Computed values

| Crystal | Space group | Case | Functional | Remark | Result | measured |
|---|---|---|---|---|---|---|
| tetragonal vanadium rhenium silicide V5ReSi2 | P-4m2, #115 | - | r2SCAN | - | formation energy per atom -0.59 eV atom⁻¹ | - |
| half-Heusler RuZrTe | - | - | r2SCAN | - | bulk elastic modulus 151 GPa | - |
| Ba2NiRhP2 | Cmc21 | - | r2SCAN | the magnetic order is undecided | net magnetization 0.00 μB/atom | - |
| rhombohedral tantalum vanadium carbide TaV2C2 (01-15) | R-3m, #166 | - | r2SCAN | - | WF 4.13 eV | - |
| clinocervantite (antimony tetroxide) | - | - | r²SCAN+rVV10 | - | bulk elastic modulus 109 GPa | bulk modulus = 105 GPa (powder, 296 K, synchrotron XRD in a diamond anvil cell) |
| Ba21OSe6S8F12 | P-31m | (2-1-14) surface | RPBE | - | RPBE-calculated hydrogen adsorption energy ΔE_H* 0.36 eV | - |
| rhombohedral thallium hexafluoroantimonate | R-3, #148 | - | r²SCAN+rVV10 | - | V/N 15.3 A^3/atom | - |
| orthorhombic Ru-Bi compound RuBi2 | Pnnm, #58 | - | r²SCAN+rVV10 | - | formation energy per atom 0.06 eV atom⁻¹ | - |
| monoclinic lead platinum tin oxide Pb4Pt3Sn5O24 (101) | P2, #3 | - | r2SCAN | may be polar | surface energy γ 1.35 J/m2 | - |
| hexagonal ordered Hf1.5Zr0.5Si | P-62m, #189 | - | r2SCAN | - | net magnetization 0.00 μB/atom | - |
| Bi8Mo7Se14S12 | P3 | start: HSE06 | G0W0 from HSE06 (with r²SCAN's spin-orbit coupling added) | - | min. Eg^dir (G0W0+SOC, HSE06 start) 0.38 eV; G0W0+SOC offset of the lowest direct gap above the band gap (HSE06 starting point) 0.00 eV | - |
| rhombohedral Ta8Ir8Sr15NaO48 (01-12) | R3, #146 | - | r2SCAN | - | surface energy γ 1.42 J/m2 | - |
| monoclinic Ba4Mn3ThP8O32 (100) | C2/m, #12 | - | r²SCAN+U | perhaps lowered by a distortion | surface energy γ 0.73 J/m2 | - |
| trigonal InGa5O6H6F12 (01-12) | P-3, #147 | - | r2SCAN | - | surface energy γ 0.53 J/m2 | - |
| orthorhombic barium indium iodide BaInI3 | Pnma, #62 | - | r2SCAN | - | net magnetization 0.00 μB/atom | - |
| tetragonal TaSnBaNaO6 (110) | P4/nmm, #129 | - | r2SCAN | may be polar | surface energy γ 1.33 J/m2 | - |
| AgInSiSe4 | I-4 | (301) surface | r2SCAN | - | surface energy γ 0.39 J/m2 | - |
| RhPt2Sn4 | R-3m | - | r2SCAN | - | V/N 20.9 A^3/atom | - |
| RhO2 | Pa-3 | - | r2SCAN | - | mass density 7.89 g cm⁻³; signed distance to the hull of all other phases (positive above) 56 meV atom⁻¹; cohesive energy (E_coh) 4.61 eV atom⁻¹; electronic DOS g(EF) 0.33 per eV per atom | RhO2 (P42/mnm): density = 7.2 g/cm³ |
| Tm3GaO6 | Cmc21 | interstitial Ru | the study of a defect (r²SCAN, against HSE06's band edges) | - | mid-gap defect formation energy in the most favourable chemical-potential limit 4.99 eV; formation energy of interstitial Ru at mid-gap, referenced to elemental Ru 4.99 eV | - |
| PbGa8O12F4 | C2/m | - | rev-vdW-DF2 | - | V/N 11.6 A^3/atom | - |
| tetragonal lanthanum copper antimonide LaCuSb2 (001) | P4/nmm, #129 | - | r2SCAN | - | surface energy γ 0.38 J/m2 | - |
| monoclinic CoCaSi2O6 | C2/c, #15 | - | r²SCAN+U | - | mass density 3.75 g cm⁻³; signed distance to the hull of all other phases (positive above) -9 meV atom⁻¹ | - |
| tetragonal Ta-Co-Ga compound Ta3Co2Ga2 | I4/mmm, #139 | - | r2SCAN | - | modulus of rigidity 48 GPa; Young's modulus of elasticity 131 GPa | - |
| Hf18C12Te5 | P-62m | - | r2SCAN | the magnetic order is undecided | net magnetization 0.03 μB/atom | - |
| PbMg4Zn14Sn3Te2O32 | C2 | - | HSE06 | - | net magnetization 0.00 μB/atom | - |
| monoclinic rubidium iridium platinum silicide Rb2Ir3Pt7Si5 | C2, #5 | - | PBEsol | - | bulk elastic modulus 141 GPa | - |
| MgCdPtO4 | P1 | - | derived from HSE06, and from the study of doping limits (r²SCAN, against HSE06's band edges) | - | Fermi energy range ΔEF between the two doping limits 0.64 eV | - |
| MgGe2SeCl4 | P3m1 | S on Cl's site | r²SCAN+rVV10, against HSE06's band edges | - | dopant acceptor level above the VBM 0.52 eV; deepest defect level measured from the nearest band edge 0.52 eV | - |
| tetragonal FeAs2O4 (110) | P4_2/mbc, #135 | - | r²SCAN+U+rVV10 | - | surface energy γ 0.47 J/m2 | - |
| tetragonal scandium titanium nitride Sc2TiN3 (001) | I4/mmm, #139 | - | r2SCAN | - | surface energy γ 1.29 J/m2 | - |
| tetragonal AgBaNaSiO4 (101) | P-42c, #112 | slab: large | the study of adsorption in HSE06 (starting from r²SCAN's structures) | - | HSE06 adsorption energy of CO -1.39 eV | - |